DFT results

With PBE+D3, we obtain for Li2InGaO4 [P-3m1] an atomic volume of 12 A^3/atom. Calculations on ordered WS0.25Se1.75 [Cm] with r2SCAN+D3(BJ) yield an atomic volume of 20 A^3/atom. When Au (Fm-3m) is measured, the volume is 16.96 Å³/atom (diffraction). With GGA-PBE, we obtain for gold an atomic volume of 18 A^3/atom. With GGA-PBE, we obtain for LiMg2Ag [Fm-3m] an atomic volume of 19 A^3/atom. Calculations on MoPb2 [P6222] with MACE-MPA-0 (machine-learned potential) yield an atomic volume of 23 A^3/atom. Calculations on PbMg2I3Br3 [Pm] with PBE+D3(BJ) yield an atomic volume of 33 A^3/atom. With r²SCAN, we obtain for ordered In0.625Al0.375Te [C2] an atomic volume of 32 A^3/atom. Calculations on Cs3K9Zn2Se8 [Cm] with GGA-PBE yield an atomic volume of 36 A^3/atom. Measurements on ZnS (F-43m) find a volume of 19.78 Å³/atom (diffraction). Calculations on zinc blende ZnS [F-43m] with MACE-MPA-0+D3(BJ) (machine-learned potential) yield an atomic volume of 19 A^3/atom. With DFT-LDA, we obtain for ordered Ga0.5Al0.5P [P-4m2] an atomic volume of 20 A^3/atom. With DFT-LDA, we obtain for Al2SbAs [Pmn21] an atomic volume of 25 A^3/atom. In experiments on MgO (Fm-3m), the volume is 9.35 Å³/atom (300 K, diffraction). Calculations on magnesia with MACE-MPA-0+D3(BJ) (machine-learned potential) yield an atomic volume of 9 A^3/atom. Calculations on Cd4ZnSe4S [Cm] with Stillinger-Weber (force field) yield an atomic volume of 26 A^3/atom. Calculations on In5GaAl4Sb10 [Pm] with GGA-PBEsol yield an atomic volume of 32 A^3/atom. With GGA-PBE, we obtain for ordered In0.75Ga0.25N [P-43m] an atomic volume of 15 A^3/atom. With GGA-PBEsol, we obtain for Al3PAs2 [P3m1] an atomic volume of 22 A^3/atom. Calculations on ordered Ga1.5Al0.5O3 [R3] with SevenNet-l3i5 (machine-learned potential) yield an atomic volume of 10 A^3/atom. With PBE+D3(BJ), we obtain for 3R-indium monoselenide an atomic volume of 29 A^3/atom. Calculations on Hf3NiSi4 [Pm] with PET-OMat-S (machine-learned potential) yield an atomic volume of 16 A^3/atom. Calculations on TaWMo2Si8 [Cmm2] with GGA-PBEsol yield an atomic volume of 14 A^3/atom. With PET-MAD-S 1.6 (machine-learned potential), we obtain for In3AlAs3Sb [Amm2] an atomic volume of 29 A^3/atom. With MACE-MPA-0 (machine-learned potential), we obtain for ordered PtAl1.5Ga0.5 [Pn-3m] an atomic volume of 18 A^3/atom. Experimentally, K (Im-3m) has a volume of 71.77 Å³/atom (66 K, diffraction). Calculations on hcp potassium metal [P63/mmc] with PET-OMAD-S (machine-learned potential) yield an atomic volume of 71 A^3/atom. With RPBE, we obtain for magnesium silicon nitride [P3m1] an atomic volume of 11 A^3/atom.